## Pb6S5Te (C2/m)
DFT-LDA results
remark: doubtful: it includes the strain energy of another functional's geometry
E_form: -0.53 eV atom⁻¹

## tetragonal NbMo3 (P4/mmm)
LAK results
mean density of states in a window of roughly ±0.4 eV centred on E_F: 0.487 states/eV per atom

## tetragonal Zr2RuZn (P4/mmm)
hybrid DFT (HSE06) results
average volume per atom: 17.8 Å3/atom

## orthorhombic V5Pd (Cmmm), at 3 gigapascals
DFT (r2SCAN) results
average volume per atom: 13.2 Å3/atom

## trigonal Ba2Al2Se5 (P-3m1)
optB88-vdW results
average volume per atom: 31.5 Å3/atom

## tetragonal NaCa2AsO (P4/mmm)
DFT (PBEsol) results
remark: doubtful
ε_s: 25.1

## tetragonal AgHg2GaSe4 (I-42m)
TPSSh results
calculated band-gap energy: 0.35 eV

## tetragonal BaTeSe2 (P4mm), ε_biax = +2% in the (001) plane, all other strains zero
LAK results
energy relative to the unstrained structure: 10.60 meV per atom
average in-plane normal stress (+ tensile, − compressive): 2.466 GPa

## cubic ordered Ba0.5Sr0.5Y2O4 (F-43m)
DD-PBE0 results
calculated band-gap energy: 6.02 eV

## Ag2HgSiS3Se (Cm)
SOGGA results
electron band mass: 0.14 m_0

## monoclinic VCr2 (C2/m)
MS-B86bl results
mean density of states in a window of roughly ±0.2 eV centred on E_F: 0.584 states/eV per atom

## LuSc3In4 (I4/mmm)
DFT (PBEsol) results
B_0: 72 GPa

## tetragonal InGa2P2As (I-4m2), ε_biax = +1.2% in the (001) plane
DFT (r2SCAN) results
energy relative to the unstrained structure: 2.283 meV per atom
average in-plane normal stress (+ tensile, − compressive): 1.377 GPa

## trigonal Cs3F2Br (P-3m1)
DFT (r2SCAN) results
lattice parameter along the a axis: 4.492 Å
lattice constant c: 11.30 Å
ρ: 4.344 g/cm3
average distance from each atom to its closest neighbor: 3.137 Å
minimum first-shell coordination distance d_min of Cs: 3.056 Å
longest Cs bond length in the first coordination shell: 3.057 Å

## trigonal Ge2CdS2Te (P3m1)
DFT (PBEsol) results
minimum optical phonon frequency ω_min at the Γ point (imaginary modes negative): 36.61 cm-1

## rhombohedral MgGa2SiO6 (R3)
r2SCAN+D3(BJ) results
E_form: -2.54 eV atom⁻¹

## rhombohedral BiGaO3 (R-3)
rVV10 results
remark: doubtful: it relaxed to a cell whose proportions differ from the given one's by over 8%; without LO-TO splitting
maximum zone-center phonon frequency (no LO-TO splitting): 635 cm-1

## SrFeN (P4/nmm)
MACE-MPA-0 (machine-learned potential) results
remark: doubtful: it relaxed to a cell whose proportions differ from the given one's by over 8%
minimum optical phonon frequency ω_min at the Γ point (imaginary modes negative): 14.14 cm-1

## rhombohedral LiThNSe (R-3m), sheared by +2.25% between the [11-20] and [1-100] axes
hybrid DFT (HSE06) results
remark: without LO-TO splitting
maximum zone-center phonon frequency (no LO-TO splitting): 579 cm-1

## orthorhombic MgSiN2 (Pna21), ε_biax = +1.5% in the (100) plane
DFT-LDA results
energy relative to the unstrained structure: 4.855 meV per atom
average in-plane normal stress (+ tensile, − compressive): 5.318 GPa

## tetragonal ordered PdIn0.5Ga0.5Sn (P-4m2)
TM results
average volume per atom: 20.7 Å3/atom

## hcp Cd (P63/mmc), at 1.5 gigapascals
DFT (PBEsol) results
room-temperature resistivity: 7.8 μΩ-cm
experiment: Cd (hcp, P63/mmc) at ambient pressure: resistivity 6.83 μΩ cm (293 K)

## monoclinic KRbTiF4Cl2 (Cm)
PBE0 results
transverse acoustic velocity v_T in polycrystalline form: 1.649 km/s
Debye temperature from elastic wave velocities: 197.0 K

## orthorhombic HfRhPdAg (Pmmm)
hybrid DFT (HSE06) results
B_0: 180 GPa

## orthorhombic ZnSiO3 (Amm2), in the unit cell of ZnGeO3
evGW0@r2SCAN results
calculated band-gap energy: 5.83 eV

## MnFeGa2 (P4/mmm)
DFT (PBEsol) results
lattice parameter along the a axis: 3.708 Å
lattice constant c: 3.630 Å
ρ: 8.325 g/cm3
average distance from each atom to its closest neighbor: 2.595 Å
average bond length from Ga to its 12 closest atoms: 2.604 Å

## orthorhombic PdPtSn2 (Pmn21)
hybrid DFT (HSE06) results
average volume per atom: 19.3 Å3/atom

## orthorhombic LaPdGaAl2 (Imm2)
MS2 results
mean density of states in a window of roughly ±0.2 eV centred on E_F: 0.468 states/eV per atom

## monoclinic ordered Mg0.5Hg0.5PbTe2 (Pm)
vdW-DF2 results
calculated band-gap energy: 0.60 eV

## orthorhombic PbSnO3 (Pnma)
TASK results
calculated minimum vertical band gap: 2.998 eV
experiment: PbSnO3 (Fd-3m): band gap 2.8 eV (powder, UV-vis diffuse reflectance)

## monoclinic SrCa5O6 (C2/m)
DFT (r2SCAN) results
average volume per atom: 14.4 Å3/atom

## SrCu2Al (P63/mmc)
hybrid DFT (HSE06) results
mean density of states in a window of roughly ±0.2 eV centred on E_F: 0.369 states/eV per atom